First-principles data

Pd3ZnIn2 (P-3m1, No. 164), compare: mixture by DFT-PBEsol → volume calculated with the PBEsol functional 16.05 Å^3/atom, PBEsol formation energy -0.525 eV atom⁻¹
CaGeP2S6 (Pc) by r2SCAN+rVV10 → calculated density 2.80 g/cm^3, energy relative to competing phases 30 meV atom⁻¹, cohesive energy of the solid 3.94 eV atom⁻¹
Hg2Pt3O8 (P63mc, No. 186), temperature: 300 by Boltzmann equation in PET-MAD, on a structure that the potential relaxed and DFT didn't → ratio of coherences' conductivity κC to total lattice thermal conductivity at 300 K (Boltzmann equation, machine-learned force field) 10 %, relative contribution of four-phonon processes to the scattering of heat-carrying modes at 300 K, from the Boltzmann transport equation with a machine-learned potential 6 %, Λ50 at 300 K (phonon BTE, MLIP) 12.4 nm
Y6C2I7 (C2/m, No. 12) by r2SCAN+rVV10 → net magnetic moment μ 0.05 μ_B/atom
Ba3Th3Sb2As4 (P-3m1, No. 164) by r2SCAN+rVV10 → heat of formation -1.47 eV atom⁻¹
Pb3Ta4O13 (R3m) by DFT-HSE06 → computed Eg (direct) 4.21 eV, computed band-gap energy (incl. SOC) 3.92 eV, calculated density 8.71 g/cm^3, energy relative to competing phases 11 meV atom⁻¹
K2NiS2 (Cmc21) by r2SCAN+rVV10 → net magnetic moment μ 0.00 μ_B/atom
LiBaCoH6 (R3m, No. 160) by DFT-r2SCAN → static dielectric constant ε0 14.3
Cd3CrSe4 (P-42m, No. 111) by DFT-r2SCAN (remark: the magnetic order is undecided) → net magnetic moment μ 0.00 μ_B/atom
Rh3InPb2 (P-6m2, No. 187), compare: mixture by BEEF-vdW → BEEF-vdW formation energy -0.145 eV atom⁻¹, Bayesian error estimate for the energy of formation (BEEF-vdW) 0.078 eV atom⁻¹, ensemble spread of the energy of decomposition into competing phases 28 meV atom⁻¹, fraction of the ensemble in which it is lower in energy than the mixture of competing phases 20 %
Ni3In2Ga (P6/mmm, No. 191) by DFT-r2SCAN → calculated density 8.18 g/cm^3, energy relative to competing phases 46 meV atom⁻¹, cohesive energy of the solid 3.84 eV atom⁻¹, density of states at the Fermi level 0.37 per eV per atom
Na2Sr2PbO5 (P-1, No. 2) by r2SCAN, Reuss's bound at 300 K → r2SCAN Reuss-averaged bulk modulus at 300 K 66 GPa
KCaPt2P2 (P-6m2) by DFT-PBE → calculated density 6.53 g/cm^3, energy relative to competing phases -10 meV atom⁻¹, cohesive energy of the solid 4.31 eV atom⁻¹, density of states at the Fermi level 0.65 per eV per atom
α-MnTe (P63/mmc) by r2SCAN+rVV10 → heat of formation -0.56 eV atom⁻¹; vs expt.: formation enthalpy = -0.5768 eV/atom (powder, 298 K, calorimetry)
LiLaO(OH)2 (Fmmm, No. 69) by DFT-HSE06 → heat of formation -2.08 eV atom⁻¹
Sr2Hg (I4/mmm, No. 139) by isotropic Eliashberg theory in PBEsol → isotropic Migdal–Eliashberg critical temperature 0.0 K
NaTiON (Pmmn, No. 59) by DFT-r2SCAN (remark: or more) → effective electron mass mn* in the direction of largest mass 50 mₑ, largest principal effective mass of holes 50 mₑ
B1 YAs by DFT-r2SCAN → bulk resistivity at room temperature 35.6 uOhm cm
1T-TiS2 by optB86b-vdW → calculated density 3.29 g/cm^3, density of states at the Fermi level 0.13 per eV per atom; vs expt.: density = 3.22 g/cm³ (approximate)
SrCa2Rh (Cmcm) by r2SCAN, from the optical spectrum → intraband plasma frequency 2.98 eV
BaMgTe2 (R-3m, No. 166) by r2SCAN+rVV10 → heat of formation -1.48 eV atom⁻¹
CsSnBr3 (Cmc21, No. 36) by r2SCAN+rVV10 → net magnetic moment μ 0.00 μ_B/atom
NaTlAl2Se4 (I422, No. 97) by r2SCAN+rVV10 → average volume per atom 24.4 Å^3/atom
Sr2PdO3 (Immm, No. 71) by DFT-HSE06 → computed Eg (direct) 2.29 eV
O3-NaScO2 (R-3m, No. 166) by a calculation of effective masses (r2SCAN on HSE06's structure, without spin-orbit coupling) → avg. mh* 1.79 mₑ, conduction-band density of states effective mass 2.78 mₑ, smallest principal value of the conduction-band effective mass tensor 1.07 mₑ, effective electron mass mn* in the direction of largest mass 1.74 mₑ, energy separation to the next conduction band at the CBM 2.12 eV, hole density-of-states effective mass 4.12 mₑ
Li2BAsO4 (Pc, No. 7) by DFT-PBEsol → average volume per atom 14.6 Å^3/atom
PdAs3 (Im-3, No. 204), wavelength: 633, thickness: 10 by PBEsol, from the optical spectrum → intraband plasma frequency 3.33 eV
Ti4Pt3 (P4/mmm) by DFT-PBEsol → heat of formation -0.62 eV atom⁻¹
NaPb2NdS4 (P4/mmm, No. 123) by r2SCAN+rVV10 → calculated density 5.96 g/cm^3, energy relative to competing phases 56 meV atom⁻¹
Rb2Ca2TeO6 (C2/m, No. 12) by perturbation theory (r2SCAN) → ε_inf specified in the AMSET settings 2.9
CaThIr2P2 (P-3m1, No. 164) by DFT-r2SCAN → calculated density 10.00 g/cm^3, cohesive energy of the solid 6.04 eV atom⁻¹, density of states at the Fermi level 0.673 per eV per atom
Li2MgGeS4 (P-42m, No. 111), gap: own, wavelength: 589, thickness: 500 by r2SCAN with independent particles and r2SCAN's gap, at long wavelengths → static refractive index in the independent-particle approximation 1.89, Δn(ω→0) in the IPA 0.049